Simulation summary

At the LDA level, Bi2Te3-type indium sesquitelluride (under biaxial strain of +2.4% in the (0001) plane) shows an electronic density of states near the Fermi level (within about 0.2 eV) of 0.312 states/eV per atom.
At the r2SCAN+D3(BJ) level, 51R-carborundum shows an average volume per atom of 10 Å3/atom. In the lab, SiC (R3m) shows a volume of 10.34 Å³/atom (51-layer polytype, diffraction).
At the PET-OMAD-S (machine-learned potential) level, Si$_{6}$Ge$_{5}$Sn (space group No. 8) shows a bulk modulus B of 72 GPa.
At the PBEsol level, AgLiBaGeSe$_{4}$ (space group No. 82) (+3% uniaxial deformation along [001], cell otherwise fixed) (remark: without LO-TO splitting) shows an ω$_{max}$(Γ) of 307 cm-1.
According to PBE, VTaO$_{5}$ (space group No. 6) (P = 4.5 GPa) has an average volume per atom of 12 Å3/atom. In the lab, VTaO5 (Pnma) at ambient pressure shows a volume of 16.19 Å³/atom (diffraction).
At the LDA level, LuN (lutetium(III) nitride) (space group No. 225) shows an electronic density of states near the Fermi level (within about 0.2 eV) of 0.051 states/eV per atom.
According to PBE, hexagonal GaInO$_{3}$ (under biaxial strain of -4.5% in the (11-20) plane) has a harmonic average of the effective mass of holes over crystal directions of 1.511 m_e, an elastic strain energy of 37.82 meV per atom and an average of the two in-plane principal stresses (tension taken as positive) of -10.71 GPa.
According to PET-OMAD-S (machine-learned potential), BaSrTi2O6 (space group Pm) (+1.5% uniaxial strain along [010]) (remark: doubtful: the cells may differ in a second way, such as a distortion that only some of them made, so their differences needn't come from the stated change) has an elastic strain energy of 2.295 meV per atom and a tension-positive uniaxial stress of 3.448 GPa.
According to WC, Co$_{4}$GeSi$_{3}$ (space group No. 4) (at the lattice parameters of Pt$_{4}$GeSi$_{3}$) has an electronic density of states near the Fermi level (within about 0.4 eV) of 1.022 states/eV per atom.
At the PBE level, B2 HgLi shows an average volume per atom of 17 Å3/atom. In the lab, it shows a volume of 17.76 Å³/atom (diffraction).
According to PBEsol, Ni$_{4}$Y$_{3}$GdSb$_{4}$ (space group No. 215) has a maximum spin magnetic moment on a single atom of 6.810 Bohr magnetons.
At the LDA level, Ti2Nb2CN3 (space group I4/mmm) (+2.4% shear strain between [110] and [001]) shows a ⟨d$_{NN}$⟩ of 2.132 angstrom, a minimum first-shell distance around Nb of 2.144 angstrom and a first-shell Nb bond distance (max.) of 2.152 angstrom.
At the PBE+D3(BJ) level, 1T-tantalum(IV) selenide (under biaxial strain of -3% in the (0001) plane) shows a perpendicular strain ε$_{⊥}$ along the (0001) normal of 1.641 %.
At the PBE level, cubic perovskite barium titanium oxide shows a bulk modulus B of 163 GPa. In the lab, BaTiO3 (Pm-3m) shows a bulk modulus of 200 GPa (cubic perovskite).
According to LDA, Bi2Pd (space group I4/mmm) has an electronic density of states near the Fermi level (within about 0.2 eV) of 0.444 states/eV per atom.
At the PBE level, AlNO$_{4}$ (space group No. 82) (remark: without LO-TO splitting) shows an ω$_{max}$(Γ) of 917 cm-1.
At the MACE-MPA-0 (machine-learned potential) level, InScN$_{2}$ (space group No. 166) shows a C44 of 77.27 GPa.
According to PBE, AlPt$_{3}$Na (space group No. 191) (under uniaxial strain of -2% in the [0001] direction) has an a-axis lattice constant of 5.542 angstrom, a cell parameter along the c axis of 6.536 angstrom, a density of 12.13 g/cm^3, a ⟨d$_{NN}$⟩ of 2.612 angstrom, a minimum first-shell distance around Pt of 2.479 angstrom and a first-shell Pt bond distance (max.) of 2.479 angstrom.
At the PBE level, VGaGe$_{2}$ (space group No. 186) shows an a-axis lattice constant of 3.992 angstrom, a cell parameter along the c axis of 10.76 angstrom, a density of 5.946 g/cm^3 and a ⟨d$_{NN}$⟩ of 2.541 angstrom.
According to PBE0@PBE, La4HfZr2O12 (space group R-3) (+2% uniaxial strain along [11-20]) has a calculated E$_{g}$ of 6.6 eV.
According to r2SCAN, Al$_{7}$GaP$_{8}$ (space group No. 6) (under uniaxial strain of -2% in the [010] direction) has a lowest ω$_{opt}$(Γ) (< 0 if imaginary) of 98.29 cm-1, an average electronic part of the relative permittivity of 7.618 and an orientationally averaged refractive index in the long-wavelength limit of 2.760.
According to PET-OMat-S (machine-learned potential), GaNbC2 (space group P63mc) has a Hill shear modulus of 55.02 GPa, a Young's modulus E in the Hill approximation of 146.6 GPa, a C11 of 269.0 GPa, a C12 of 133.6 GPa, a C13 of 106.9 GPa and a C33 of 152.8 GPa.
At the r2SCAN level, Ti$_{5}$Hf$_{3}$N$_{8}$ (space group No. 10) (under biaxial strain of +3% in the (001) plane) shows an a-axis lattice constant of 5.512 angstrom, a unit-cell parameter b of 3.180 angstrom, a cell parameter along the c axis of 9.972 angstrom, a density of 8.564 g/cm^3, a ⟨d$_{NN}$⟩ of 2.177 angstrom and a minimum first-shell distance around Ti of 2.131 angstrom.
According to PBE, In$_{2}$PtSr (space group No. 63) (under +1.5% shear between [001] and [100]) has a ⟨d$_{NN}$⟩ of 2.896 angstrom, a minimum first-shell distance around In of 2.819 angstrom and a first-shell In bond distance (max.) of 3.648 angstrom.
According to WC, TaK$_{3}$O$_{8}$ (space group No. 121) has a calculated E$_{g}$ of 3.1 eV.
According to PET-OMAD-S (machine-learned potential), HfS2 (space group P63mc) (remark: doubtful: it includes the strain energy of another functional's geometry) has an enthalpy of formation of -1.6 eV/atom.
According to SevenNet-l3i5 (machine-learned potential), Al$_{4}$ZnMgO$_{8}$ (space group No. 216) has a polycrystalline longitudinal elastic wave velocity v$_{l}$ of 8.893 km s⁻¹, an aggregate shear-wave velocity V$_{S}$ of 4.885 km s⁻¹ and a θ$_{D}$^el of 758.8 K.
According to PBEsol, BiInAu$_{4}$ (space group No. 146) (under biaxial strain of -4.5% in the (0001) plane, other dimensions fixed) has an average of the two in-plane principal stresses (tension taken as positive) of -14.77 GPa.
At the PBE level, CuPtCoTi (space group No. 47) shows an enthalpy of formation of -0.5 eV/atom.
At the r2SCAN level, ReTiS$_{2}$Se$_{2}$ (space group No. 156) shows a magnetization M of 0.1 μB/atom.
At the PBE level, Ta2GaC MAX phase (space group P63/mmc) (-0.5% uniaxial strain along [0001]) shows an average volume per atom of 14 Å3/atom.
According to HSE06@PBE, WSnO$_{5}$ (space group No. 9) (under uniaxial strain of -1% in the [010] direction) has a calculated E$_{g}$ (direct) of 3.493 eV.